{"compound": "ordered NbTi₀.₅Hf₀.₅O₄", "space_group": "No. 47", "method": "PET-OMat-S (machine-learned potential)", "remark": "without LO-TO splitting", "highest-frequency Γ mode without LO–TO splitting [1/cm]": 745}
{"compound": "rock-salt MgS", "space_group": "Fm-3m", "system": "-1% biaxial strain in the (001) plane", "method": "DFT-PBEsol", "remark": "without LO-TO splitting", "highest-frequency Γ mode without LO–TO splitting [1/cm]": 266, "experiment": "unstrained MgS (Fm-3m): highest zone-centre phonon = 240 cm⁻¹ (infrared spectroscopy)"}
{"compound": "Mg₂PBr", "system": "nanosheet", "method": "PET-OMAD-S (machine-learned potential)", "remark": "without LO-TO splitting", "highest-frequency Γ mode without LO–TO splitting [1/cm]": 420}
{"compound": "columbite titanium dioxide", "system": "-1.5% strain along [001], no Poisson relaxation", "method": "SevenNet-l3i5+D3(BJ) (machine-learned potential)", "remark": "without LO-TO splitting", "highest-frequency Γ mode without LO–TO splitting [1/cm]": 800, "experiment": "unstrained TiO2 (rutile, P42/mnm): highest zone-centre phonon = 826 cm⁻¹ (Raman)"}
{"compound": "ordered W₀.₅Mo₀.₅Se₂", "space_group": "No. 51", "system": "+3% isotropic strain within the (100) plane", "method": "PBE+D3(BJ)", "remark": "without LO-TO splitting", "highest-frequency Γ mode without LO–TO splitting [1/cm]": 329}
{"compound": "Ga₂AlAs₃", "space_group": "No. 44", "system": "+3% strain along [010], no Poisson relaxation", "method": "GFN1-xTB (tight binding)", "remark": "without LO-TO splitting", "highest-frequency Γ mode without LO–TO splitting [1/cm]": 306}
{"compound": "AlN (aluminum nitride)", "space_group": "No. 225", "system": "-3% isotropic strain within the (110) plane", "method": "DFT (r2SCAN)", "remark": "without LO-TO splitting", "highest-frequency Γ mode without LO–TO splitting [1/cm]": 585, "experiment": "AlN (F-43m): highest zone-centre phonon = 646 cm⁻¹ (film, infrared spectroscopic ellipsometry)"}
{"compound": "Tl₃ClBr₂", "space_group": "No. 187", "method": "DFT (LDA)", "remark": "without LO-TO splitting", "highest-frequency Γ mode without LO–TO splitting [1/cm]": 154}